Simulation summary

- Ru2InGa4Al in Pnnm, temperature: 300: Boltzmann equation in r2SCAN direction-averaged lattice contribution to the thermal conductivity at 300 K from Boltzmann transport theory at the r2SCAN level 2.49 W/(m K), κ_lat along the lowest-conductivity axis (T = 300 K, BTE, r²SCAN) 2.36 W/(m K), κph anisotropy ratio (max/min, 300 K, r2SCAN-BTE) 1.15, average frequency-normalised phonon linewidth at 300 K (Boltzmann transport, r2SCAN) 2.37 %, relative coherence contribution to the lattice thermal conductivity at 300 K (BTE, r2SCAN) 11.74 %
- CoBe2Te3 in Imm2: r2SCAN+rVV10 volumetric mass density 5.40 g/cm³, E_hull (compound itself excluded from the hull) 78 meV per atom, cohesive energy per atom 3.66 eV/atom
- Ca2H2O in P-3m1: HSE calculated minimum direct band gap 5.02 eV, volumetric mass density 2.49 g/cm³, E_hull (compound itself excluded from the hull) 54 meV per atom
- BiInO3 in Pna21: HSEsol volume 14 A^3/atom [observed: volume 13.99 Å³/atom (diffraction)]
- TiTlS2(0001) surface in P63/mmc: r²SCAN vacuum work function 2.9 eV
- Y4BS3 in I4/mmm: GGA-PBEsol bulk modulus K 98 GPa
- Pb4CaSe5 in I4/m, temperature: 600, bands: hse06, carriers: holes, doping: 19: AMSET without the carriers' screening of phonons (r2SCAN's bands fitted to HSE06's, with spin-orbit coupling) hole mobility at 600 K (AMSET) 27 cm2/V·s, AMSET hole mobility along the second-best axis at 600 K 23 cm2/V·s, fraction of hole scattering due to polar phonons in the pure crystal at 600 K 97 %, polar optical phonon scattering rate of holes in the pure crystal at 600 K 191.9 per ps, hole drift mobility μ computed using AMSET at a carrier density of 10¹⁹ cm⁻³ and 600 K 27 cm2/V·s, AMSET electrical conductivity at 600 K for a hole concentration of 10¹⁹ cm⁻³ 43 S/cm
- BeHgTe2 in I-42d: HSE calculated band gap Eg 1.9 eV